{"compound": "BaSrSe₂O₈", "space_group": "P3̄m1, no. 164", "method": "SevenNet-0 (machine-learned potential)", "remark": "without LO-TO splitting", "top zone-centre optical mode [cm⁻¹]": 866}
{"compound": "α-Fe₂O₃", "observed": "volume 10.04 Å³/atom (diffraction)", "method": "r²SCAN", "volume [Å3/atom]": 10.3}
{"compound": "BiSe₂", "space_group": "C2/m, no. 12", "system": "-2.4% axial strain in the [010] direction", "method": "HSE06+D3", "lattice constant a [Å]": 16.80, "b [Å]": 4.058, "c-axis lattice parameter [Å]": 12.23, "calculated density [g/cm³]": 7.391, "nearest-neighbor distance averaged over all atoms [Å]": 2.589, "shortest Bi–X distance (X in the first shell) [Å]": 2.708}
{"compound": "ScCu₂Zn", "space_group": "P4/mmm, no. 123", "system": "ordered, space group P4/mmm, 67% unlike pairs", "method": "PET-OMAD-S (machine-learned potential)", "volume [Å3/atom]": 14.7}
{"compound": "Ta2B", "space_group": "I4/mcm", "method": "GGA-PBEsol", "optical reflectivity at a wavelength of 589 nm [%]": 48.64, "refractive index at a wavelength of 193 nm": 2.426}
{"compound": "TaRuGe", "space_group": "P6̄m2, no. 187", "method": "LDA", "formation energy [eV atom⁻¹]": -0.38}
{"compound": "NbTa₄Mo", "space_group": "C2/m, no. 12", "method": "GGA-PBEsol", "θD^el [K]": 270.2}
{"compound": "MgCd₂HgS₄", "space_group": "P3m1, no. 156", "system": "in the unit cell of MgCd₂HgSe₄", "method": "r²SCAN", "Voigt–Reuss–Hill shear modulus [GPa]": 19.34, "Hill Young's modulus EH [GPa]": 48.19, "C11 [GPa]": 59.29, "C12 [GPa]": 20.95, "C13 [GPa]": 14.79}
{"compound": "Sc₃Pd₂Al₃Ga", "space_group": "P6̄, no. 174", "method": "TM", "D(E) averaged from about 0.2 eV below to about 0.2 eV above EF [states/eV per atom]": 0.569}
{"compound": "Mg2Ga2S2Se3", "space_group": "P-3m1", "method": "rev-vdW-DF2", "C13 [GPa]": 14.66, "C33 [GPa]": 57.30, "C44 [GPa]": 12.73, "Poisson's ratio (Voigt–Reuss–Hill average)": 0.270}
{"compound": "Cd₅HgSe₄Te₂", "space_group": "P3m1, no. 156", "method": "GGA-PBEsol", "remark": "without LO-TO splitting", "top zone-centre optical mode [cm⁻¹]": 191}
{"compound": "C54 TiGe₂", "space_group": "Fddd, no. 70", "system": "ε_biax = +1% in the (010) plane", "observed": "unstrained TiGe2 (Fddd): volume 15.97 Å³/atom (diffraction)", "method": "rVV10+SOC", "volume [Å3/atom]": 16.9}